Calculated properties

Eu2ZnGe2OS6 (space group P-42_1m) by r2SCAN+D3 → net magnetic moment 1.17 μB per atom
Cu3CdTi4O12 (space group Im-3) by r2SCAN (remark: in its own antiferromagnetic order) → net magnetic moment 0.00 μB per atom
C15 NbCr2 by r2SCAN+D3 → net magnetic moment 0.00 μB per atom
Ba3Cr2O8 (space group R-3m) by BLYP → net magnetic moment 0.15 μB per atom
1T-FeI2 by BLYP (remark: it relaxed far from the starting structure) → net magnetic moment 1.33 μB per atom
BaIrO3 (space group Pm-3m) by r2SCAN+D4 (remark: in its own antiferromagnetic order) → net magnetic moment 0.00 μB per atom [measured: BaIrO3 (C2/m): net moment = 0.006 μB/atom (a weak ferromagnet's, saturated only at 20 T, at 5 K)]
BaFe2Se3 (space group Pnma) by r2SCANh (remark: in its own antiferromagnetic order) → net magnetic moment 0.00 μB per atom
CoS2 (space group Pa-3) by LDA → net magnetic moment 0.00 μB per atom [measured: saturation moment per atom = 0.28 μB (pyrite)]